First-principles data

Cl_S in ordered MgS0.25Te0.75 in Pmm2 (substitution level 1/4) was studied in r2SCAN, where its theoretical widest gap near the Fermi level equals 2.257 eV and its theoretical gap between filled and empty levels equals 0.000 eV.

Bi substituting for Pd (site 2 of 2) in Ba2CaPd3O6 in Fmmm (1 in 6) was studied in GW (G₀W₀@r²SCAN) (remark: doubtful), where its theoretical widest gap near the Fermi level equals 0.848 eV.

A neutral Al vacancy in Ga2Al2P3As in C2 (32-atom cell) was studied in HSE06, where its theoretical widest gap near the Fermi level equals 1.540 eV and its theoretical gap between filled and empty levels equals 0.000 eV.

Within HISS, Ni_Ga (6-fold site) in β-gallium sesquioxide in C2/m (dopant: Ni, 25%) (remark: doubtful: the cells may differ in a second way, such as a distortion that only some of them made, so their differences needn't come from the stated change) is found to have a theoretical widest gap near the Fermi level of 2.451 eV and a theoretical gap between filled and empty levels of 2.451 eV. In the lab, undoped Ga2O3 (beta, monoclinic, C2/m) shows a band gap of 4.6 eV (powder, 300 K, diffuse reflectance).

Within LDA, Al2As5Ga4P in P1 is found to have a theoretical widest gap near the Fermi level of 0.847 eV and a theoretical gap between filled and empty levels of 0.847 eV.

Re on the Sn site in cadmium tin phosphide chalcopyrite (1 in 10) was studied in B3LYP, where its theoretical widest gap near the Fermi level equals 1.009 eV, its theoretical gap between filled and empty levels equals 1.009 eV, its net spin moment of the cell equals 1 μB and its largest spin moment on one atom equals 0.487 μB. Measurements on undoped CdSnP2 (chalcopyrite, I-42d) find a band gap of 1.17 eV (direct, lowest interband transition A).

Hg_Cd in BeCd2O3 in Cmc2_1 (substitution level 1/16) was studied in HSE06, where its theoretical widest gap near the Fermi level equals 1.991 eV and its theoretical gap between filled and empty levels equals 1.991 eV.

RbScTe2 in R3m was studied in HSE06, where its theoretical widest gap near the Fermi level equals 1.727 eV and its theoretical gap between filled and empty levels equals 1.727 eV.

Ta substituting for Zr in ZrBr2I2 in P-1 (1 in 6) was studied in MS-B86bl, where its theoretical widest gap near the Fermi level equals 1.542 eV and its theoretical gap between filled and empty levels equals 0.302 eV.

Within TM, Al_Ga (site 4 of 4) in ordered GaP0.5As0.5 in Pmc2_1 (dopant: Al, 6.25%) is found to have a theoretical widest gap near the Fermi level of 1.343 eV and a theoretical gap between filled and empty levels of 1.343 eV. As measured, undoped GaP0.5As0.5 (alloy, F-43m) has a band gap of 2.0 eV (300 K).

Within PBEsol, a neutral Rb interstitial in RbNaPtF6 in P312 (27-atom cell) is found to have a theoretical widest gap near the Fermi level of 2.286 eV and a theoretical gap between filled and empty levels of 0.000 eV.

Be12Cd4Zn8Te23Br in P3m1 was studied in r²SCAN0 (remark: doubtful), where its theoretical widest gap near the Fermi level equals 1.582 eV and its largest spin moment on one atom equals 0.026 μB.

Pb_Sn (3-fold site) in tritin tetraoxide (Sn3O4) in P2_1/c (substitution level 1/12) was studied in rVV10, where its theoretical widest gap near the Fermi level equals 2.064 eV and its theoretical gap between filled and empty levels equals 2.064 eV. When Sn3O4 (P21/c) is measured, the band gap is 2.61 eV (nanostructure, diffuse reflectance).

Within HSEsol, neutral S_Mo in a sheet of ordered W0.5Mo0.5S2 (supercell of 24 atoms) is found to have a theoretical widest gap near the Fermi level of 0.775 eV and a theoretical gap between filled and empty levels of 0.667 eV.

Within r2SCAN, neutral Li_i in B5N4P in Imm2 (supercell of 70 atoms) is found to have a theoretical widest gap near the Fermi level of 0.676 eV and a theoretical gap between filled and empty levels of 0.000 eV.

Within HISS, BaSe2Te in C2/c is found to have a theoretical widest gap near the Fermi level of 1.242 eV and a theoretical gap between filled and empty levels of 1.242 eV.

rhombohedral barium bismuth oxide was studied in mBEEF, where its theoretical widest gap near the Fermi level equals 0.422 eV and its theoretical gap between filled and empty levels equals 0.422 eV.

Neutral Xe_i in BaO6OsPb in P312 (supercell of 27 atoms) was studied in HSE06, where its theoretical widest gap near the Fermi level equals 1.090 eV and its theoretical gap between filled and empty levels equals 0.826 eV.

alpha-strontium carbodiimide was studied in r²SCAN+D3(BJ)-ATM, where its theoretical widest gap near the Fermi level equals 4.051 eV and its theoretical gap between filled and empty levels equals 4.051 eV.

Cd3MgO6Zn2 in Cm was studied in HSE06, where its theoretical widest gap near the Fermi level equals 1.818 eV and its theoretical gap between filled and empty levels equals 1.818 eV.

Within r²SCAN+D3(BJ), AsS2 in P2_1 is found to have a theoretical widest gap near the Fermi level of 1.375 eV and a theoretical gap between filled and empty levels of 1.375 eV.

Within HSE06, Pb_In in chalcopyrite copper indium ditelluride (substitution level 1/8) is found to have a theoretical widest gap near the Fermi level of 0.230 eV and a theoretical gap between filled and empty levels of 0.000 eV. In the lab, undoped CuInTe2 (I-42d) shows a band gap of 0.95 eV.

hexagonal lanthanum sesquioxide in P-3m1 was studied in LDA, where its theoretical widest gap near the Fermi level equals 3.732 eV and its theoretical gap between filled and empty levels equals 3.732 eV. In experiments on La2O3 (P-3m1), the band gap is 5.4 eV.

Lu_Nb in m-lanthanum orthoniobate (substitution level 1/4) was studied in HSE06, where its theoretical widest gap near the Fermi level equals 3.296 eV, its theoretical gap between filled and empty levels equals 1.729 eV, its net spin moment of the cell equals 2 μB and its largest spin moment on one atom equals 0.816 μB. Experiment gives undoped LaNbO4 (monoclinic fergusonite, C2/c) a band gap of 4.35 eV (powder, UV-vis diffuse reflectance).